First-principles data

TPSSh gives delafossite ScCuO2 in No. 166 (uniaxial strain ε = -2.4% along [1-100]) a theoretical bandgap of 3.00 eV. In the lab, unstrained ScCuO2 (3-layer polytype, R-3m) shows an optical gap of 3.88 eV (powder, UV-vis absorption spectra). DD-RSH-CAM predicts that C1 N4 Ti2 in No. 164 has a theoretical bandgap of 2.10 eV. DFT-HSE06 gives Cr3 Ir1 in No. 223 a theoretical bandgap of 0.00 eV. Measurements on it find a band gap of 0 eV (a metal, no gap). M06-HF gives KCN in Pmmn a theoretical bandgap of 13.41 eV. MN15-L gives As1 Mg1 Pd5 in No. 123 a theoretical bandgap of 0.00 eV. DFT-PBEsol gives H2 I1 Rb1 S1 in No. 51 a theoretical bandgap of 3.85 eV. DFT-HSE06 predicts that Ba1 Ca2 P2 in No. 164 has a theoretical bandgap of 2.17 eV. PBEsol+DMFT gives NiBi2 in C2/m a theoretical bandgap of 0.00 eV. HSE06+D3(BJ) predicts that F5 N2 P1 in No. 1 has a theoretical bandgap of 10.36 eV. DFT-HSE06 predicts that Hf2 N2 Ta1 Ti1 in No. 38 has a theoretical bandgap of 0.00 eV. DD-RSH-CAM gives Ca1 Cl4 In2 in No. 12 a theoretical bandgap of 4.70 eV. DFT-HSE06 gives CsKPt3Se4 in Fmm2 a theoretical bandgap of 2.16 eV. TASK gives H4 Mg1 Na2 in No. 139 a theoretical bandgap of 5.89 eV. r2SCAN+D3(BJ)-ATM predicts that Al1 Ba2 O6 Ru1 in No. 225 (strained +4.5% in shear between [110] and [001]) (remark: not the ground state) has a theoretical bandgap of 0.61 eV. HSEsol predicts that Fe1 Nb5 in No. 123 has a theoretical bandgap of 0.00 eV. HLE17 gives Mo in Im-3m (+1% uniaxial strain along [110]) a theoretical bandgap of 0.00 eV. As measured, unstrained Mo (Im-3m) has a band gap of 0 eV (a metal, no gap). HISS+SOC gives Cu2 Se3 Ti1 in No. 12 a theoretical bandgap of 1.09 eV. r2SCAN+D3(BJ)-ATM gives In3GaAs4 in Amm2 (remark: doubtful: the gap is so narrow that the bands may be crossed or inverted) a theoretical bandgap of 0.11 eV. In experiments on In0.75Ga0.25As (alloy, F-43m), the band gap is 0.57 eV (12 K, band-to-band photoluminescence peak). HSE06+D3(BJ) predicts that InAsS3 in Cmc21 has a theoretical bandgap of 1.39 eV. DFT-HSE06 predicts that RhCu2Sn in C2/m has a theoretical bandgap of 0.00 eV. QSGW predicts that lonsdaleite Si (biaxially strained by +1% in the (11-20) plane) has a theoretical bandgap of 0.98 eV. As measured, unstrained Si (4-layer polytype, P63/mmc) has a band gap of 1.2 eV (optical transmission). MS-PBEl gives ZrCo2As2 in I4/mmm a theoretical bandgap of 0.00 eV. GW (G0W0@HSE06) gives Cs1 Sb1 Te2 in No. 160 a theoretical bandgap of 1.40 eV. DFT-HSE06 gives In2TaNbO8 in P2 a theoretical bandgap of 4.98 eV.